Simulation summary

Ti-Hf-Nb-In compound Ti$_6$Hf$_2$NbIn$_3$ (Cmmm)
functional: DFT-r2SCAN
ΔE$_f$: -0.14 eV atom⁻¹

ordered Cs$_{0.5}$Rb$_{0.5}$I (P4/mmm)
functional: DFT-PBEsol
ΔE$_f$: -1.66 eV atom⁻¹

ordered Mg$_{0.5}$Cd$_{0.5}$S$_{0.25}$Te$_{0.75}$ (Cm), at 1 GPa
functional: WC
calculated band-gap energy: 1.37 eV

Ni-Sn compound Ni$_2$Sn$_3$ (P6$_3$/mmc)
functional: HSEsol
calculated band-gap energy: 0.00 eV

Zr2P2O (C2/m)
functional: DFT-r2SCAN
average volume per atom: 18.9 Å^3/atom

Ca2CdTe3 (P-3m1)
functional: PET-MAD-S 1.6 (machine-learned potential)
remark: without LO-TO splitting
maximum zone-center phonon frequency (no LO-TO splitting): 230 cm⁻¹

TaWMo$_2$N$_4$ (tantalum tungsten molybdenum nitride) (P$\bar{3}$m1)
functional: DFT (LDA)
ΔE$_f$: -0.90 eV atom⁻¹

Sc3RuAg2 (P4/mmm), on the lattice of Sc3RuPt2
functional: SCAN
electronic density of states near the Fermi level (within about 0.2 eV): 0.521 states/eV per atom

Ag-Cu compound Ag$_2$Cu (I4/mcm)
functional: DFT-PBEsol
min. optical phonon freq. at Γ (imag. as negative): 61.55 cm⁻¹

Ag-Cu-Al compound AgCuAl (P$\bar{3}$m1), on the lattice of PtCuAl
functional: rVV10
electronic density of states near the Fermi level (within about 0.2 eV): 0.215 states/eV per atom

NaInSe$_2$ (sodium indium selenide) (R3m)
functional: DFT (LDA)
average volume per atom: 23.2 Å^3/atom
experimental value: NaInSe2 (R-3m): volume 23.79 Å³/atom (diffraction)

ordered Sc$_{0.5}$Al$_{0.5}$BN$_2$ (Pm)
functional: mTASK
electron band mass: 1.67 m0

wurtzite CdSe, -0.5% biaxial strain in the (10-10) plane
functional: DFT-r2SCAN
min. optical phonon freq. at Γ (imag. as negative): 33.26 cm⁻¹
mean phonon thermal conductivity κ$_{ph}$ at a temperature of 300 K: 7.569 W/(m K)
lattice thermal conductivity κ$_⊥$ (normal to c) at room temperature: 7.439 W/(m K)
lattice contribution to the c-axis thermal conductivity at room temperature: 7.829 W/(m K)
lattice thermal conductivity (κ$_{xx}$ + κ$_{yy}$ + κ$_{zz}$)/3 at room temperature with one isotope per element: 7.748 W/(m K)
experimental value: unstrained CdSe (hexagonal, P63mc): thermal conductivity 0.09 W/(cm K); unstrained CdSe (hexagonal, point group 6mm, P63mc): thermal conductivity 6.2 W/(m K) (single crystal, in the basal plane, 293 K), thermal conductivity 6.9 W/(m K) (single crystal, along c, 293 K)

ordered CaGa$_2$Se$_{1.5}$S$_{2.5}$ (Pm)
functional: DFT-PBEsol
remark: doubtful
electron band mass: 0.42 m0

Sn$_2$OFI (Cmme)
functional: DFT-r2SCAN
ΔE$_f$: -1.44 eV atom⁻¹

Ru-Ni-Zn-Ga compound RuNiZnGa (F$\bar{4}$3m)
functional: rVV10
stiffness matrix element C44: 90.36 GPa
Poisson's ratio (Hill): 0.322
longitudinal acoustic velocity (polycrystalline average): 5.307 km s⁻¹
polycrystalline shear wave velocity: 2.721 km s⁻¹
elastic-constant Debye temperature T$_D$: 382.6 K